We ran r2SCAN+rVV10 on the (111) surface of Yb3IrC4 (C2/m) and found that its E<sub>surf</sub> is 1.04 J/m^2.
We ran HSE06 on BeCMg (P4/nmm) and found that its calculated band-gap energy is 2.19 eV.
We ran r²SCAN on Si<sub>6</sub>Ti<sub>11</sub>V (P-31m) (remark: the magnetic order is undecided) and found that its largest atomic magnetic moment is 0.79 μ_B, its saturation magnetization is 0.03 T, its absolute value of the spin polarization at E<sub>F</sub> is 15 % and its ferromagnetic stabilization energy relative to the lowest competing magnetic order is 2 meV per magnetic atom.
When Li<sub>2</sub>Nb<sub>3</sub>O<sub>6</sub> (P-31m) is calculated with r²SCAN, the bulk elastic modulus is 116 GPa.
When Al<sub>4</sub>Li<sub>2</sub>TaTi (P4/mmm) is calculated with r²SCAN, the E<sub>f</sub> is -0.26 eV atom⁻¹.
We ran r²SCAN on RbIn4 (I4/mmm) and found that its V/N is 31.1 Å3/atom.
We ran r2SCAN+rVV10 on Ga4SnSb2Te (I-42m) and found that its net spin moment is 0.00 μ_B/atom.
We ran r2SCAN+rVV10 on BaPdC8 (Pmm2) and found that its V/N is 11.8 Å3/atom.
When the B<sub>3</sub>CSc<sub>2</sub>(111) surface (Fmmm) is calculated with r²SCAN, the E<sub>surf</sub> is 2.16 J/m^2.
We ran r2SCAN+rVV10 on La<sub>3</sub>LiSnTe<sub>3</sub> (Pm-3m) and found that its bulk elastic modulus is 49 GPa.
When the Li<sub>2</sub>MoTe<sub>2</sub>(01-15) surface (R-3c) is calculated with r2SCAN+rVV10 (remark: perhaps lowered by a distortion), the E<sub>surf</sub> is 0.39 J/m^2.
When Ag<sub>5</sub>Nb<sub>4</sub>O<sub>12</sub> (C2/m) is calculated with r²SCAN, the calculated band-gap energy is 0.00 eV.
We ran derived from HSE06, and from the study of self-trapping (r2SCAN+rVV10, with the carrier's self-interaction removed) on Na<sub>6</sub>O<sub>9</sub>S<sub>2</sub> (Fm-3m) and found that its calculated E<sub>g</sub> − STH level depth is 2.95 eV.
When GdCu8Cd3GaGe3Te4Se12 (Pm) is calculated with HSE06, the calculated band-gap energy is 0.88 eV.
In the lab, K2Si4O9 (phase not stated) shows a formation enthalpy of -4315.8 kJ/mol (298 K). When K<sub>2</sub>Si<sub>4</sub>O<sub>9</sub> (potassium tetrasilicate) (I-4) is calculated with r²SCAN, the E<sub>f</sub> is -2.84 eV atom⁻¹.
Measurements on Mg2GeO4 (spinel, Fd-3m) find a shear modulus of 110 GPa (single crystal, 298 K). We ran r2SCAN+rVV10 on Mg<sub>2</sub>GeO<sub>4</sub> (magnesium orthogermanate) (Imma) and found that its shear modulus μ is 101 GPa and its Young's modulus of elasticity is 251 GPa.
When the (11-20) surface of SiB5CP5 (P3m1) is calculated with r2SCAN+rVV10, the WF is 5.36 eV.
When the BaCuPt<sub>4</sub>(11-22) surface (P-6m2) is calculated with r²SCAN, the WF is 4.12 eV.
When W16O47(O2) (P1) (ion: Cu, by: interstitial, directions: 1) is calculated with r2SCAN (on a learned potential's structures, which DFT didn't relax again where its forces were small, with any size correction from that potential's own relaxations), the interstitial Cu migration barrier along the lowest-energy path is 0.75 eV.
When Li<sub>12</sub>Mo<sub>5</sub>O<sub>24</sub>Pt (P1) is calculated with HSE06, the calculated band-gap energy is 2.79 eV.
When Cu2BeGeSe4 (I-42m) is calculated with r2SCAN+rVV10, the E<sub>f</sub> is -0.42 eV atom⁻¹.
When the AuC<sub>18</sub>Si<sub>17</sub>Ta<sub>36</sub>(10-14) surface (R3m) is calculated with r²SCAN, the E<sub>surf</sub> is 2.48 J/m^2.
In the lab, PbTiO3 (P4mm) shows a Young's modulus of 81 GPa (298 K). We ran r²SCAN on PbTiO<sub>3</sub> (lead(II) titanate) (R-3) and found that its shear modulus μ is 22 GPa and its Young's modulus of elasticity is 54 GPa.
When CrO<sub>5</sub>V (P2<sub>1</sub>/m) is calculated with r2SCAN+U+rVV10, the bulk elastic modulus is 87 GPa.
We ran r²SCAN on Ca<sub>2</sub>As<sub>2</sub>O<sub>7</sub> (dicalcium diarsenate) (P2<sub>1</sub>) and found that its mass per unit volume is 3.62 g/cm^3, its decomposition energy (negative if stable) is 12 meV per atom and its cohesion energy is 4.97 eV atom⁻¹.
When the O<sub>3</sub>PdSr(001) surface (Pbca) is calculated with r2SCAN+rVV10, the ΔE<sub>ads</sub>(H<sub>2</sub>O) with the XC functional of this run is -0.98 eV.
When C<sub>4</sub>Hf<sub>2</sub>ScTi (R-3m) is calculated with r²SCAN, the E<sub>f</sub> is -0.85 eV atom⁻¹.
As measured, As4O6 (P21/c) has a volume of 16.34 Å³/atom (298 K, diffraction). We ran r2SCAN+rVV10 on As<sub>4</sub>O<sub>6</sub> (arsenious oxide) (P6<sub>3</sub>/mmc) and found that its V/N is 18.1 Å3/atom.
When N<sub>8</sub>Nb<sub>4</sub>Ta<sub>3</sub> (P-6m2) is calculated with the RPA on the rivals' mixture (on r2SCAN's orbitals), the E<sub>RPA</sub>(compound) − E<sub>RPA</sub>(competing phases) is 115 meV per atom.
When Cu<sub>2</sub>I<sub>5</sub>V (Pm) is calculated with r²SCAN (remark: the magnetic order is undecided), the net spin moment is 0.31 μ_B/atom.
When Ag<sub>5</sub>Ga<sub>6</sub>O<sub>12</sub> (Pmmn) is calculated with r²SCAN, the shear modulus μ is 41 GPa and the Young's modulus of elasticity is 113 GPa.
When Pb5Tc2O12 (Cmcm) is calculated with r²SCAN, the V/N is 20.4 Å3/atom.